According to GGA-PBE, WHfLi2O6 (R3, #146) has a density of 7.214 g/cc, an avg. NN distance rNN of 1.961 Å, a cell length a of 5.199 Å, a cell length c of 13.93 Å and a ⟨dNN⟩ (Hf site, 3-fold coordination) of 2.009 Å. At the GGA-PBE level, B4SbP3 (P-43m) (+2% biaxial strain in the (110) plane) shows a density of 3.908 g/cc, an avg. NN distance rNN of 2.042 Å, a shortest B–neighbor distance in the first coordination shell of 2.018 Å, a maximum first-shell B–neighbour separation r_max of 2.212 Å and a perpendicular strain ε⊥ along the (110) normal of -0.505 %. At the GGA-PBEsol level, Mg6S5Se (P3m1, #156) shows a density of 2.308 g/cc, an avg. NN distance rNN of 2.457 Å, a cell length a of 4.056 Å, a cell length c of 19.44 Å and a ⟨dNN⟩ (Mg site, 4-fold coordination) of 2.467 Å. At the GGA-PBEsol level, CaF2-type NiSi2 shows a density of 4.871 g/cc, an avg. NN distance rNN of 2.334 Å, a cell length a of 5.390 Å and a ⟨dNN⟩ (Ni site, 8-fold coordination) of 2.334 Å. Measurements on it find a density of 4.83 g/cm³ and a = 5.406 Å (cubic Fm-3m, diffraction). According to GGA-PBE, CaAg2NI (P4/mmm, #123) has a density of 6.340 g/cc, an avg. NN distance rNN of 2.507 Å, a cell length a of 4.533 Å, a cell length c of 5.056 Å and a ⟨dNN⟩ (Ag site, 2-fold coordination) of 2.267 Å. According to r²SCAN, RuHfSi (P-62m, #189) has a density of 10.98 g/cc, an avg. NN distance rNN of 2.559 Å, a cell length a of 6.628 Å, a cell length c of 3.668 Å and a ⟨dNN⟩ (Ru site, 12-fold coordination) of 2.793 Å. Measurements on RuHfSi (P-62m) find a = 6.643, c = 3.646 Å. According to GGA-PBEsol, In3Ga2AlSb6 (P3m1) has a density of 5.417 g/cc, an avg. NN distance rNN of 2.712 Å, a cell length a of 4.460 Å, a cell length c of 22.09 Å and a ⟨dNN⟩ (Sb site, 4-fold coordination) of 2.743 Å. According to GGA-PBE, K2Ge2PSb (P3m1, #156) has a density of 3.524 g/cc, an avg. NN distance rNN of 2.876 Å, a cell length a of 4.014 Å, a cell length c of 12.70 Å and a ⟨dNN⟩ (Ge site, 3-fold coordination) of 2.629 Å. According to GGA-PBEsol, NbTiSn2O6 (P4/mmm, #123) has a density of 6.307 g/cc, an avg. NN distance rNN of 2.116 Å, a cell length a of 3.967 Å, a cell length c of 7.931 Å and a ⟨dNN⟩ (Sn site, 12-fold coordination) of 2.808 Å. According to GGA-PBE, Hf2ScCsO6 (P4/mmm, #123) has a density of 7.526 g/cc, an avg. NN distance rNN of 2.198 Å, a cell length a of 4.116 Å, a cell length c of 8.218 Å and a ⟨dNN⟩ (Sc site, 12-fold coordination) of 2.726 Å. At the GGA-PBEsol level, TiHfPb2O6 (R3m, #160) shows a density of 9.297 g/cc, an avg. NN distance rNN of 2.060 Å, a cell length a of 5.687 Å, a cell length c of 14.09 Å and a minimum nearest-neighbour distance for Pb of 2.463 Å. According to GGA-PBEsol, Ga3BSb4 (R3m, #160) has a density of 5.684 g/cc, an avg. NN distance rNN of 2.502 Å, a cell length a of 4.167 Å, a cell length c of 41.20 Å and a ⟨dNN⟩ (B site, 4-fold coordination) of 2.442 Å.